| Compound | Symmetry | Case | measured | Functional | Result |
|---|---|---|---|---|---|
| 4H-Au | P63/mmc | - | Au (Fm-3m): volume 16.88 Å³/atom (293 K, diffraction) | PBEsol | average volume per atom 17.3 Å³/atom |
| Hf3ZrO8 | Amm2 | -1.6% uniaxial strain along [010] | - | PBE | harmonic mean of the directional hole effective masses 1.166 m0 |